r²SCAN run on B3Si (space group Imma), manganese at the silicon position (site 1 of 2), sublattice concentration 1/16 finished: calculated largest gap near E_F = 0.748 eV, calculated electronic gap between occupied and empty levels = 0.748 eV; vs observed: undoped B3Si (Imma): band gap = 2.0 eV (diffuse reflectance)
LDA run on magnesium hafnate (MgHfO3) (space group R-3), (10-11) facet, 4.4-Å-thick slab finished: calculated lowest direct band-gap energy E_dir = 4.047 eV
LDA run on RhRu5 (100) (space group C2/m), 9.4-Å-thick slab (remark: doubtful: it includes the strain energy of another functional's geometry) finished: surface energy γ = 3.7 J m-2
r²SCAN run on CrNTa (space group P31m) finished: enthalpy of formation = -0.5 eV/atom
HSE06 run on ordered Zr1.5Ti1.5V2Si3 (space group Amm2), neutral vacancy on the silicon sublattice (next to 2 Si, 2 Ti, 4 V and 3 Zr), 32 atoms per supercell (remark: doubtful: the average over energy may be far from the value at the Fermi level itself, and can even change the other way) finished: near-Fermi-level density of states (DOS, window half-width ≈ 0.4 eV) = 0.463 states/eV per atom
HSE06+BSE run on CaMg2O8V2 (space group R3m) finished: E_b^exc of the direct-exciton ground state = 1.659 eV, lowest dipole-allowed exciton energy = 3.526 eV, threshold energy for strong absorption (10 per micrometer) = 3.693 eV, R(589 nm) = 12.41 %, real part of the complex refractive index at 589 nm = 2.088
r²SCAN run on Cd2Pb2P3Sb (space group C2) finished: average distance from Pb to its 4 nearest neighbors = 2.702 Å
BEEF-vdW run on famatinite-type AsCu3Se4, vanadium at the copper position (site 2 of 2), dopant: V, 16.7% finished: near-Fermi-level density of states (DOS, window half-width ≈ 0.4 eV) = 0.354 states/eV per atom
HSE06 run on BaGeNi (010) (space group Pnma), 4.2-Å-thick slab finished: ionization potential (IP) = 2.7 eV
r²SCAN run on CoNi3 (space group R-3m), (11-20) surface, 4.9 Å film finished: magnetic moment = 1.1 μ_B/atom
r²SCAN run on AuLa2Pd4Sb3 (space group P-4m2), neutral native antimony interstitial, 30-atom supercell, elemental reference states (remark: doubtful: it includes the strain energy of another functional's geometry) finished: formation enthalpy = 2.3 eV
r²SCAN run on Ba4S5Sn (space group I4/m) finished: enthalpy of formation = -2.0 eV/atom
PBEsol run on Ca3Au4Zn2In2 (space group P-3m1), neutral In-on-Au antisite (3-fold site), 33-atom cell finished: near-Fermi-level density of states (DOS, window half-width ≈ 0.4 eV) = 0.481 states/eV per atom
r²SCAN+D3(BJ)-ATM run on Cu2S5Sb2, titanium at the antimony position in a sheet, sublattice concentration 1/8 finished: work function Φ = 6.0 eV
PBEsol run on Ti4RuPd (space group P4/mmm), (101) surface, 11.7 Å film finished: work function Φ = 3.4 eV
PBEsol run on Ag3Ga2Sc2 (100) (space group Cmmm), 10.3-Å-thick slab finished: near-Fermi-level density of states (DOS, window half-width ≈ 0.2 eV) = 0.608 states/eV per atom
r²SCAN run on GeIrLa (space group P63/mmc) finished: a = 4.256 Å, c-axis lattice parameter = 8.613 Å, mass density = 9.926 g/cm^3, mean nearest-neighbour distance = 2.727 Å, smallest interatomic separation = 2.457 Å
LDA run on ordered In0.875Ga0.125Se0.75S0.25 (space group Pm), neutral oxygen in an interstitial position, 32-atom supercell, elemental reference states (remark: doubtful: it includes the strain energy of another functional's geometry) finished: formation enthalpy = -2.6 eV
PET-MAD-S 1.6 (machine-learned potential) run on PtPd5 (space group C2/m), (010) surface, 8.2 Å film finished: surface energy γ = 1.8 J m-2
PBEsol run on ordered InP0.25As0.25Sb0.5 (space group P-4m2), germanium at the antimony position, sublattice concentration 1/8 finished: substitution energy E_sub = 0.6 eV
MACE-MPA-0 (machine-learned potential) run on Sc3SiSnZn4 (space group P-6) finished: enthalpy of formation = -0.5 eV/atom
RS-DDH run on MgZn5Se2Te4 (space group P3m1), neutral Se interstitial, 36-atom cell finished: calculated largest gap near E_F = 1.246 eV, calculated electronic gap between occupied and empty levels = 1.246 eV
MACE-MPA-0 (machine-learned potential) run on Ti2CuAl3 (space group P3m1) finished: stiffness matrix element C44 = 48.74 GPa, ν_VRH = 0.340
r²SCAN run on ordered Cs0.5Rb0.5SbS2 (space group C2) finished: directionally averaged hole effective mass (harmonic mean) = 1.864 m0
r²SCAN run on Ge5SiTaTi2 (space group C2) finished: average distance from Ge to its 10 nearest neighbors = 2.758 Å, average distance from Si to its 10 nearest neighbors = 2.744 Å
LDA run on C54 Al2Ru, chlorine at the ruthenium position, sublattice concentration 1/8 (remark: doubtful) finished: M_tot per cell = 0.000 μB, maximum site-projected spin moment = 0.000 μB
PBEsol+DMFT run on Y3MnAlPS6 (space group P1), close pair (remark: not the ground state) finished: largest screened d-shell local moment in the paramagnetic phase = 4.098 μB, highest instantaneous on-site magnetic moment of the d electrons = 4.208 μB
PBEsol run on C2NTi6 (100) (space group P42/mnm), 7.4-Å-thick slab finished: work function Φ = 3.0 eV
LDA run on At2Pb (space group R-3m), two-dimensional crystal, 2-layer finished: EA = 4.3 eV
r²SCAN run on Al2CuZr (space group C2/m), titanium at the zirconium position (16-fold site), sublattice concentration 1/9 finished: substitution energy E_sub = 0.6 eV
PBEsol run on IrRhSnZn (space group F-43m) finished: lowest zone-centre optic mode frequency (negative when imaginary) = 130.6 cm-1
PBEsol run on C3Cr2Ti2 (110) (space group C2/m), 11.3-Å-thick slab finished: near-Fermi-level density of states (DOS, window half-width ≈ 0.2 eV) = 0.675 states/eV per atom